Calculated properties

| formula | space group | system | theory | remark | calculated bandgap [eV] | lab value |
|---|---|---|---|---|---|---|
| Nb2TaRe | No. 10 | - | revPBE | - | 0.0 | - |
| ordered Sc0.375Al0.625N | No. 8 | - | PBE | - | 3.3 | - |
| Pb2ZrSnO6 | No. 38 | - | HSE06@PBE | - | 3.4 | - |
| strontium hafnate (SrHfO3) | No. 74 | +0.5% [100] uniaxial strain | GLLB-SC | - | 7.2 | unstrained SrHfO3 (cubic perovskite, Pm-3m): band gap = 6.1 eV |
| Ag2SnWS6 | R3 | - | rev-vdW-DF2 | - | 0.0 | - |
| ZnGeN2 | R3m | - | PBEsol0 | - | 1.1 | ZnGeN2 (Pna21): band gap = 3.4 eV (direct) |
| ordered Ge0.5Si0.5O2 | No. 65 | - | PBE | - | 2.7 | - |
| SnWO5 | No. 6 | under +5.4% shear between [100] and [010] | PBE0@PBE | doubtful: the cells may differ in a second way, such as a distortion that only some of them made, so their differences needn't come from the stated change | 3.1 | - |
| rhenium nitride tetrachloride (ReNCl4) | No. 79 | +1.6% [001] uniaxial strain | HSE06@PBE | - | 2.1 | - |
| HfWO5 | No. 107 | - | PBEsol | - | 1.5 | - |
| silver copper sulfide (AgCuS) | No. 63 | under uniaxial strain of +2.4% in the [100] direction, other dimensions fixed | HSEsol | - | 1.3 | unstrained AgCuS (room-temperature orthorhombic (beta), Cmc21): band gap = 0.9 eV (optical diffuse reflectance) |
| WSSe | No. 187 | (0001)-plane biaxial strain: +0.8% | PBE0@PBE | doubtful: the step to a band edge, which was taken from another method's bands, may not hold here | 1.3 | WSSe (P3m1): optical gap = 1.89 eV (film, 1 layer, 4 K, reflectance contrast and photoluminescence) |
| NbW2ReS8 | Pmm2 | +0.8% uniaxial strain along [001] | PBEsol | - | 0.6 | - |
| HgSbNI2 | No. 38 | - | HSE06@PBE | - | 2.1 | - |
| B4NPSb2 | No. 160 | - | PBEsol | - | 0.0 | - |
| ordered Hf0.5Zr0.5O2 | No. 115 | -1.5% biaxial strain in (001), no Poisson relaxation | GW (G0W0@LDA) | - | 6.2 | - |
| OsSnO | No. 31 | - | HSE06@PBE | doubtful: the step to a band edge, which was taken from another method's bands, may not hold here | 1.3 | - |
| YSc | P-6m2 | +1.5% uniaxial strain along [0001], other dimensions held | PBE | - | 0.0 | - |
| beta-silicon carbide | - | +2% biaxial strain in (111), no Poisson relaxation | rSCAN | - | 1.7 | unstrained SiC (3C, F-43m): band gap = 2.39 eV (298 K) |
| ReSSe | - | sheet | WC | - | 0.0 | - |
| hafnium diselenide (HfSe2) | - | 2D form | r2SCAN | - | 1.0 | - |
| InGaAl4N6 | No. 8 | (010)-plane biaxial strain: -3% | HSE06@PBE | - | 3.7 | - |
| SnSiGe2 | R3m | +0.5% biaxial strain in the (10-10) plane | PW91 | - | 0.0 | - |
| TaSe2 | P63/mmc | - | PBE+D3(BJ) | - | 0.0 | band gap = 0 eV (a metal, no gap) |
| InGa2Al2Sb5 | No. 44 | +2% biaxial strain in (100), no Poisson relaxation | PBE+D3(BJ) | doubtful: so small a gap may close between the k-points | 0.0 | - |
| CuGaAsCl | I212121 | -2.4% biaxial strain in the (100) plane | HSE06 | - | 1.3 | - |
| t-selenium | - | - | HSE06 | - | 1.1 | band gap = 1.8 eV (hexagonal selenium, quoted experimental value) |
| ε-InSe | P-6m2 | +2% biaxial strain in the (0001) plane | r²SCAN+rVV10 | - | 0.3 | unstrained InSe (P-6m2): band gap = 1.31 eV (4 K, near-band-edge photoluminescence peak) |
| Ba2ZrTiO6 | No. 225 | - | LDA | - | 2.3 | Ba2ZrTiO6 (alloy, Pm-3m): band gap = 3.3 eV (diffuse reflectance) |
| CdInAlO4 | No. 160 | - | PBE+D3(BJ) | - | 1.0 | - |
| ordered MoSe0.5Te1.5 | No. 187 | +1% biaxial strain in (0001), no Poisson relaxation | PBE0@PBE | - | 1.4 | - |
| β-yttrium pyrosilicate | No. 12 | +3% [001] uniaxial strain | HSE06@PBE | - | 6.7 | - |